1. Y2(CO3)3 (yttrium(III) carbonate) (space group Cm): hybrid DFT (HSE06) (remark: without LO-TO splitting) highest zone-center phonon frequency 1603 cm⁻¹
2. BiAuO2 (space group P21/m): DFT (r2SCAN) (remark: without LO-TO splitting) highest zone-center phonon frequency 611 cm⁻¹
3. BaPbSi2O6 (space group Fm-3m): hybrid DFT (HSE06) (remark: without LO-TO splitting) highest zone-center phonon frequency 737 cm⁻¹
4. CaZr(BO3)2 (space group R-3): r2SCAN+rVV10 (remark: without LO-TO splitting) highest zone-center phonon frequency 1242 cm⁻¹
5. TlCaCl3 (thallium calcium chloride) (space group Pnma): r2SCAN+rVV10 (remark: without LO-TO splitting) highest zone-center phonon frequency 266 cm⁻¹
6. Cs1 F6 In1 Zn1 (space group Imma): DFT (r2SCAN) (remark: without LO-TO splitting) highest zone-center phonon frequency 539 cm⁻¹
7. Bi1 Br1 Cl6 Pb2 (space group Immm): r2SCAN+rVV10 (remark: without LO-TO splitting) highest zone-center phonon frequency 249 cm⁻¹
8. Cl4 I2 K2 Te1 (space group I4/m): r2SCAN+rVV10 (remark: without LO-TO splitting) highest zone-center phonon frequency 266 cm⁻¹
9. Ag1 Li1 Sb2 Sr2 (space group Pmmn): DFT (r2SCAN) (remark: without LO-TO splitting) highest zone-center phonon frequency 393 cm⁻¹
10. K2 O6 Sb1 Ta1 (space group Fm-3m): DFT (r2SCAN) (remark: without LO-TO splitting) highest zone-center phonon frequency 887 cm⁻¹
11. B14 Ba6 O27 (space group C2): DFT (r2SCAN) (remark: without LO-TO splitting) highest zone-center phonon frequency 1565 cm⁻¹
12. B3 Dy3 Na2 O10 (space group Cm): DFT (r2SCAN) (remark: without LO-TO splitting) highest zone-center phonon frequency 1409 cm⁻¹
13. perovskite lanthanum scandium oxide: DFT (r2SCAN) (remark: without LO-TO splitting) highest zone-center phonon frequency 669 cm⁻¹
14. Ba1 Pt1 Se6 (space group R-3): r2SCAN+rVV10 (remark: without LO-TO splitting) highest zone-center phonon frequency 271 cm⁻¹
15. BaCr2O7 (barium dichromate) (space group C2/c): DFT (r2SCAN) (remark: without LO-TO splitting) highest zone-center phonon frequency 1048 cm⁻¹
16. MgSiO3 (space group Pbca): DFT (r2SCAN) (remark: without LO-TO splitting) highest zone-center phonon frequency 1150 cm⁻¹ [measured: highest zone-centre phonon 1152 cm⁻¹ (60 K, polarised infrared reflectance)]
17. Ba1 F4 Tl2 (space group I4/mmm): DFT (r2SCAN) (remark: without LO-TO splitting) highest zone-center phonon frequency 309 cm⁻¹
18. F3 Li1 Ra1 (space group P6_3/mmc): DFT (r2SCAN) (remark: without LO-TO splitting) highest zone-center phonon frequency 504 cm⁻¹
19. B1 K1 Li2 O3 (space group Amm2): DFT (PBEsol) (remark: without LO-TO splitting) highest zone-center phonon frequency 1228 cm⁻¹
20. La2InGaO6 (space group P21/c): DFT (r2SCAN) (remark: without LO-TO splitting) highest zone-center phonon frequency 651 cm⁻¹
21. Ho1 Na1 O6 Ti2 (space group Pmn2_1): DFT (r2SCAN) (remark: without LO-TO splitting) highest zone-center phonon frequency 806 cm⁻¹
22. Ba2 Cl2 Se1 (space group P-3m1): r2SCAN+rVV10 (remark: without LO-TO splitting) highest zone-center phonon frequency 179 cm⁻¹
23. NaTlO (space group R-3m): r2SCAN+rVV10 (remark: without LO-TO splitting) highest zone-center phonon frequency 390 cm⁻¹
24. TiO(SeO3) (space group P21/c): hybrid DFT (HSE06) (remark: without LO-TO splitting) highest zone-center phonon frequency 943 cm⁻¹
25. NaRhTe2 (space group R-3m): r2SCAN+rVV10 (remark: without LO-TO splitting) highest zone-center phonon frequency 202 cm⁻¹
26. Ba3 Cd1 La8 Se16 (space group P-4): r2SCAN+rVV10 (remark: without LO-TO splitting) highest zone-center phonon frequency 178 cm⁻¹
27. NaBCNH3 (space group P-3m1): hybrid DFT (HSE06) (remark: without LO-TO splitting) highest zone-center phonon frequency 2509 cm⁻¹
28. Ca2 O8 Ti3 (space group Cmm2): DFT (r2SCAN) (remark: without LO-TO splitting) highest zone-center phonon frequency 866 cm⁻¹
29. TlAuCl4 (thallium tetrachloroaurate) (space group P4/mcc): r2SCAN+rVV10 (remark: without LO-TO splitting) highest zone-center phonon frequency 341 cm⁻¹
30. I2 La2 O8 (space group Pca2_1): r2SCAN+D4 (remark: without LO-TO splitting) highest zone-center phonon frequency 797 cm⁻¹
31. Rb3Lu(PO4)2 (space group P-3): DFT (r2SCAN) (remark: without LO-TO splitting) highest zone-center phonon frequency 1134 cm⁻¹
32. Ga1 In1 S2 (space group Pmn2_1): r2SCAN+rVV10 (remark: without LO-TO splitting) highest zone-center phonon frequency 373 cm⁻¹